Simulation summary

When ordered GeSe$_{0.5}$S$_{1.5}$ (space group No. 8) is calculated with r²SCAN+rVV10, the volume is 26.7 Å³/atom.
When As$_{2}$S$_{3}$ (space group No. 62) is calculated with r²SCAN+rVV10, the volume is 22.0 Å³/atom. In the lab, As2S3 (P21/c) shows a volume of 23.38 Å³/atom (diffraction).
We ran r²SCAN on Gd4TiO4Se4 (space group C2/m) and found that its volume is 19.7 Å³/atom. In experiments on it, the volume is 19.56 Å³/atom (diffraction).
When FeOSe (space group No. 14) is calculated with r²SCAN, the volume is 14.2 Å³/atom.
When NaLiSi$_{2}$O$_{5}$·2H$_{2}$O (space group No. 15) is calculated with r²SCAN, the volume is 9.9 Å³/atom. In experiments on NaLiSi2O5·2H2O (C2/c), the volume is 10.04 Å³/atom (diffraction).
We ran r²SCAN+rVV10 on B2S2O9 (space group C2) and found that its volume is 10.4 Å³/atom.
We ran r²SCAN on Sr3TiO5 (space group I4/mcm) and found that its volume is 15.1 Å³/atom.
When BaB$_{2}$S$_{6}$ (space group No. 64) is calculated with r²SCAN, the volume is 21.5 Å³/atom.
We ran r²SCAN on Ag$_{3}$AsO$_{4}$ (space group No. 15) and found that its volume is 14.7 Å³/atom. Measurements on Ag3AsO4 (P-43n) find a volume of 14.31 Å³/atom (diffraction).
When HgCdTeSe (space group No. 160) is calculated with r²SCAN+rVV10, the volume is 31.6 Å³/atom.
We ran r²SCAN on TaSbO4 (space group Pnna) and found that its volume is 13.7 Å³/atom. Experimentally, it has a volume of 13.37 Å³/atom (diffraction).
When AgMgPO4 (space group I-4) is calculated with r²SCAN, the volume is 14.4 Å³/atom.
We ran r²SCAN+rVV10 on K$_{3}$As$_{2}$Br$_{9}$ (space group No. 176) and found that its volume is 31.3 Å³/atom.
We ran r²SCAN on Sr$_{2}$RhRuO$_{6}$ (space group No. 148) and found that its volume is 12.1 Å³/atom.
We ran r²SCAN on Ruddlesden-Popper Ca$_{3}$Ru$_{2}$O$_{7}$ and found that its volume is 12.1 Å³/atom.
When Bi$_{2}$OSe$_{2}$ (space group No. 36) is calculated with r²SCAN+rVV10, the volume is 24.5 Å³/atom.